DFT results

Within PBE, Ga1 In2 N3 (space group P3m1) (remark: doubtful) is found to have an elastic constant C44 of 52.80 GPa, a Poisson's ratio (Hill average) of 0.302, a Vickers hardness (empirical estimate) of 9.094 GPa, a longitudinal speed of sound in a polycrystal of 5.736 km/s, a transverse speed of sound in a polycrystal of 3.053 km/s and an elastic Debye temperature of 415.3 K.
Measurements on Na (Im-3m) find a C44 of 4.19 GPa (cubic, single crystal, 299 K) and a Poisson's ratio of 0.32 (polycrystal). Within PBE+D4, bcc Na is found to have an elastic constant C44 of 6.21 GPa and a Poisson's ratio (Hill average) of 0.347.
In experiments on AlRu (Pm-3m), the Poisson's ratio is 0.28 (polycrystal, experimental column of Table 8). Within r2SCAN+SOC, B2 AlRu (space group Pm-3m) is found to have an elastic constant C44 of 135.2 GPa, a Poisson's ratio (Hill average) of 0.273, a longitudinal speed of sound in a polycrystal of 6.869 km/s, a transverse speed of sound in a polycrystal of 3.836 km/s and an elastic Debye temperature of 537.0 K.
As measured, Nb0.5Mo0.5 (alloy, bcc, Im-3m) has a Debye temperature of 380 K (calorimetric). Within PBEsol, Mo1 Nb1 (space group Pm-3m) is found to have an elastic constant C44 of 66.95 GPa, a Poisson's ratio (Hill average) of 0.332, a longitudinal speed of sound in a polycrystal of 6.005 km/s, a transverse speed of sound in a polycrystal of 3.008 km/s and an elastic Debye temperature of 396.5 K.
ScTi2FeO6 (space group R3) was studied in MACE-MPA-0 (machine-learned potential), where its elastic constant C44 equals 38.48 GPa.
Measurements on InN (P63mc) find a Knoop hardness of 1140 kgf/mm² (wurtzite) and a Debye temperature of 674 K (300 K). Measurements on InN (P63mc) find a C44 of 55 GPa (film, grazing-incidence inelastic x-ray scattering). wurtzite InN (space group P63mc) was studied in GFN1-xTB (tight binding), where its elastic constant C44 equals 22.84 GPa, its Poisson's ratio (Hill average) equals 0.335, its Vickers hardness (empirical estimate) equals 4.310 GPa, its longitudinal speed of sound in a polycrystal equals 4.326 km/s, its transverse speed of sound in a polycrystal equals 2.156 km/s and its elastic Debye temperature equals 277.8 K.
As measured, Co1 Fe1 Ni1 (Fm-3m) has a Poisson's ratio of 0.35 (polycrystal). Co1 Fe1 Ni1 (space group I4mm) was studied in MEAM (force field), where its elastic constant C44 equals 84.79 GPa, its Poisson's ratio (Hill average) equals 0.338, its longitudinal speed of sound in a polycrystal equals 5.821 km/s, its transverse speed of sound in a polycrystal equals 2.880 km/s and its elastic Debye temperature equals 428.4 K.
Within SevenNet-l3i5 (machine-learned potential), Cu1 Pt1 Ta2 (space group P4/mmm) is found to have an elastic constant C44 of 56.85 GPa and a Poisson's ratio (Hill average) of 0.411.
Al2 La1 Lu1 O6 (space group P4/mmm) was studied in SevenNet-l3i5+D3(BJ) (machine-learned potential), where its elastic constant C44 equals 132.6 GPa, its Poisson's ratio (Hill average) equals 0.264, its longitudinal speed of sound in a polycrystal equals 6.948 km/s, its transverse speed of sound in a polycrystal equals 3.936 km/s and its elastic Debye temperature equals 598.8 K.
N3 Ti1 V1 Zr1 (space group P3m1) was studied in PET-OMat-S (machine-learned potential), where its elastic constant C44 equals 165.3 GPa, its Poisson's ratio (Hill average) equals 0.280, its longitudinal speed of sound in a polycrystal equals 8.098 km/s, its transverse speed of sound in a polycrystal equals 4.480 km/s and its elastic Debye temperature equals 685.5 K.
Within PET-OMat-S (machine-learned potential), Pb3Bi2 (space group P-3m1) (remark: doubtful: it relaxed to a cell whose proportions differ from the given one's by over 8%) is found to have an elastic constant C44 of 2.02 GPa.
Bi1 Li1 O3 (space group R-3c) was studied in SevenNet-0+D3(BJ) (machine-learned potential), where its elastic constant C44 equals 60.16 GPa.